Crystal; Symmetry; Case; Theory; Remark; Result; measured
ZnK2Rb2P2; R-3m, no. 166; +3.6% uniaxial strain along [1-100], other dimensions held; RS-DDH; -; computed E_g^dir 1.946 eV; -
Al2Sc3Y3N8; R3m, no. 160; +1.5% uniaxial strain along [1-100], other dimensions held; HISS; -; "computed E_g^dir 2.428 eV; strain energy 3.122 meV per atom; axial stress under uniaxial loading (tensile positive) 5.650 GPa"; -
Ga2InBP4; P-4m2, no. 115; -; r²SCAN; -; computed E_g^dir 0.708 eV; -
Mg8SSe7; P3m1, no. 156; -; DFT-LDA; -; computed E_g^dir 2.489 eV; -
Ti2Cl3Br3; Amm2, no. 38; +1.5% biaxial strain in the (010) plane; HSE06+D3(BJ); -; computed E_g^dir 1.619 eV; -
gamma-CsPbI3; Pnma; -0.75% biaxial strain in the (001) plane; DFT-LDA; -; computed E_g^dir 2.437 eV; -
WTl6O12; R-3, no. 148; -; GW (G0W0@HSE06); -; computed E_g^dir 1.282 eV; -
C16H22Br6F2N2Sn; P-1, no. 2; -; r2SCAN+D3(BJ); -; computed E_g^dir 2.508 eV; optical gap = 2.58 eV
HfMgO3; P4mm, no. 99; -; r²SCAN; -; computed E_g^dir 2.988 eV; -
C14H12F4Br2N2; P21/c, no. 14; -; HSE06+D3; -; computed E_g^dir 4.655 eV; -
rutile SnO2; -; -3% biaxial strain in the (100) plane; B3LYP; -; computed E_g^dir 3.608 eV; unstrained SnO2 (rutile, P42/mnm): band gap = 3.5 eV
BiInSe2; R3m, no. 160; +1.5% uniaxial strain along [1-100]; DSH; doubtful: the k-points may have missed a band edge, or a crossing of bands; computed E_g^dir 0.585 eV; -
C6Cl2P2S4; P21/c; -; HSE06+D3(BJ); -; "computed E_g^dir 1.017 eV; reciprocal of the direction-averaged inverse hole effective mass 1.980 m_e"; -
fcc Ar; -; +1.6% biaxial strain in the (111) plane, other dimensions held; HSE06+D3; -; "computed E_g^dir 10.16 eV; strain energy -0.522 meV per atom; avg. in-plane stress (+ = tension) 0.074 GPa"; unstrained Ar (Fm-3m): band gap = 14.15 eV
Bi6S2Te7; C2/m, no. 12; -; GGA-PBEsol; -; computed E_g^dir 0.214 eV; -
V2Ca3O8; C2/m, no. 12; -1.5% uniaxial strain along [010]; evGW@r2SCAN; -; computed E_g^dir 7.194 eV; unstrained V2Ca3O8 (R3c): optical gap = 3.5 eV (fundamental absorption boundary, optical absorption)
Sn3Ge3Cl16; P1, no. 1; -; HSE; -; "computed E_g^dir 2.497 eV; reciprocal of the direction-averaged inverse hole effective mass 1.175 m_e"; -
Sn2HfSe6; C2/m, no. 12; -; HSE; -; computed E_g^dir 1.371 eV; -
Ba2STe; P4/nmm, no. 129; -; DD-PBE0; -; computed E_g^dir 2.843 eV; -
AlInO2; Cm, no. 8; -; B1WC; -; computed E_g^dir 1.840 eV; -
ZnMgPb2Se4; Pm, no. 6; on the lattice of Pb2CdZnSe4; r²SCAN; -; computed E_g^dir 2.158 eV; -
Rb2Sn3Te5; C2/m; -; HSE; -; "computed E_g^dir 0.607 eV; reciprocal of the direction-averaged inverse hole effective mass 0.622 m_e"; -
CaSnC2O6; R-3; -; MGGAC; -; computed E_g^dir 3.974 eV; -
AuBr3; P21/c, no. 14; -; HLE17; -; computed E_g^dir 0.761 eV; -
1T-HfSe2; -; +3% uniaxial strain along [1-100]; r2SCAN+rVV10; -; computed E_g^dir 1.554 eV; unstrained HfSe2 (1T, P-3m1): smallest direct gap = 2.02 eV (reflectivity)
Zn2Cd6Se5Te3; P3m1, no. 156; +0.75% shear strain between [0001] and [1-100]; N12; doubtful: the gap is so narrow that the bands may be crossed or inverted; computed E_g^dir 0.045 eV; -
Ga3ZnAsTe4; P1, no. 1; on the lattice of ZnIn3AsTe4; HSE; -; computed E_g^dir 1.195 eV; -
alpha-SrSiO3; C2/c, no. 15; +2.4% uniaxial strain along [010], other dimensions held; SOGGA; -; computed E_g^dir 4.600 eV; -
GaAgSe2O8; C2/m, no. 12; +2.4% uniaxial strain along [001]; HSE12s; -; computed E_g^dir 3.878 eV; -
HfZr3Si2C6; P3m1; -; ωB97X; -; computed E_g^dir 5.519 eV; -
Li3SO4F; P-43m, no. 215; -; GGA-PBEsol; -; computed E_g^dir 6.879 eV; -
La2Si2O7; C2/m, no. 12; at 10 GPa; TASK; -; computed E_g^dir 6.780 eV; -